Calculated properties

crystal & space group & case & method & remark & result & lab value \\
\hline
KBiS2 & R-3m & neutral Bi-on-S antisite, 28-atom cell & DFT (LDA) & doubtful: the moment doesn't fit the electron count, so bands are partly filled on this k-mesh & computed widest gap in the density of states around EF 0.840 eV; computed E_LUMO − E_HOMO 0.000 eV & undoped KBiS2 (R-3m): band gap 1.55 eV (powder, diffuse reflectance) \\
ordered W0.5Mo0.5S2 & P-3m1 & - & rSCAN & - & computed widest gap in the density of states around EF 0.898 eV; computed E_LUMO − E_HOMO 0.898 eV & W0.5Mo0.5S2 (alloy, P63/mmc): band gap 1.4 eV (photoluminescence at ambient conditions) \\
double perovskite strontium magnesium molybdenum oxide & I4/m & - & HSE06@PBE & - & computed widest gap in the density of states around EF 4.013 eV; computed E_LUMO − E_HOMO 4.013 eV & band gap 2.7 eV (powder, diffuse reflectance) \\
SiGe & Imm2 & - & HSE03 & - & computed widest gap in the density of states around EF 0.757 eV; computed E_LUMO − E_HOMO 0.757 eV & Si0.5Ge0.5 (alloy, amorphous): optical gap 1.43 eV (film, hydrogenated a-Si,Ge:H, about 50 at.% Ge, magnetron sputtered, Tauc plot) \\
SnTiS4 & P-3m1 & neutral sulfur vacancy (next to 3 Ti), supercell size: 24 atoms & DFT-PBEsol & doubtful: the moment doesn't fit the electron count, so bands are partly filled on this k-mesh & computed widest gap in the density of states around EF 0.407 eV; computed E_LUMO − E_HOMO 0.000 eV & - \\
TlBiS2 (thallium bismuth disulfide) & R-3m & at a (0001) biaxial strain of +1.5% & DFT-PBE & - & computed widest gap in the density of states around EF 0.437 eV; computed E_LUMO − E_HOMO 0.437 eV & unstrained TlBiS2 (R-3m): band gap 0.4 eV \\
WMoSe2S2 & P3m1 & - & DFT-HSE06 & - & computed widest gap in the density of states around EF 1.163 eV; computed E_LUMO − E_HOMO 1.163 eV & WMoSe2S2 (alloy, P63/mmc): optical gap 1.74 eV (nanostructure, UV-Vis absorbance) \\
Ti2ZrPb3O9 & P4mm & - & DFT-PBE & - & computed widest gap in the density of states around EF 1.884 eV; computed E_LUMO − E_HOMO 1.884 eV & - \\
ordered Sn0.5Ge1.5SiN4 & Pm & gallium atom occupying a germanium lattice site (site 2 of 3), 1 of 6 replaced & DFT-PBE & doubtful: the moment doesn't fit the electron count, so bands are partly filled on this k-mesh & computed widest gap in the density of states around EF 1.982 eV; computed E_LUMO − E_HOMO 0.000 eV & - \\
ordered Ta0.75Nb0.25NO & Cm & molybdenum atom occupying a tantalum lattice site (site 1 of 3), 1 of 12 replaced & HSE06@PBE & doubtful & computed widest gap in the density of states around EF 1.529 eV & - \\
Pb2SSe & P3m1 & neutral Se-on-S antisite, 36-atom cell & SCAN & - & computed widest gap in the density of states around EF 1.319 eV; computed E_LUMO − E_HOMO 1.319 eV & undoped PbS0.5Se0.5 (alloy, Fm-3m): band gap 0.33 eV (300 K) \\
CrLiS2 & C2/m & neutral chromium vacancy, supercell size: 32 atoms & AM05 & - & computed widest gap in the density of states around EF 0.332 eV; computed E_LUMO − E_HOMO 0.000 eV & - \\
c-elemental silicon & - & - & RPBE & - & computed widest gap in the density of states around EF 0.670 eV; computed E_LUMO − E_HOMO 0.670 eV & band gap 1.12 eV (diamond cubic, 300 K, absorptance spectroscopy with Tauc analysis) \\
ordered ZnS0.5Se0.5 & P3m1 & magnesium atom occupying a zinc lattice site (next to 3 S and 1 Se), +3% biaxial strain in the (0001) plane, 1/18 doping & DFT-r2SCAN & - & computed widest gap in the density of states around EF 1.960 eV; computed E_LUMO − E_HOMO 1.960 eV & - \\
GaAl3As4 & P1 & - & DFT-r2SCAN & - & computed widest gap in the density of states around EF 1.775 eV; computed E_LUMO − E_HOMO 1.775 eV & Ga0.25Al0.75As (alloy, F-43m): band gap 2.0 eV (300 K, indirect, Schottky barrier photoresponse) \\
Be2SiGeAs4 & I-4 & Sb substituting for Si, 1 in 5 & DFT (LDA) & - & computed widest gap in the density of states around EF 0.511 eV; computed E_LUMO − E_HOMO 0.000 eV & - \\